Benchmark for ungemachite (K3Na8Fe(NO3)2(SO4)6·6H2O)

Density: calculated: r²SCAN+U+rVV10 2.35 g/cm³ | lab: 2.287 g/cm³ (ungemachite, measured specific gravity); 2.259 g/cm³ (ungemachite, calculated from X-ray cell)
Volume: calculated: r²SCAN+U+rVV10 12.12 Å³/atom | lab: 12.60 Å³/atom (diffraction)